DFT results

- tetragonal LiCu2SbS4(110) surface (space group No. 82): r2SCAN+rVV10 (remark: may be polar) surface formation energy 0.59 J/m2
- CuBe3AlO5 (space group R3m): r2SCAN average volume per atom 8.0 Å³ per atom
- cubic Ta3Ga2N (space group No. 213): r2SCAN B0 228 GPa
- beta-Ga2O3: r2SCAN average volume per atom 10.5 Å³ per atom [experimental value: volume = 10.44 Å³/atom (273 K, diffraction)]
- tetragonal Co4Ni16OsPt19 (space group No. 82): r2SCAN average volume per atom 13.2 Å³ per atom
- orthorhombic TiNiCu2 (space group No. 59): r2SCAN B0 172 GPa
- Rh7Au5Be10 (space group Amm2): r2SCAN heat of formation -0.48 eV/atom
- rhombohedral In2Ta3S6(0001) surface (space group No. 155): r2SCAN+rVV10 surface formation energy 0.22 J/m2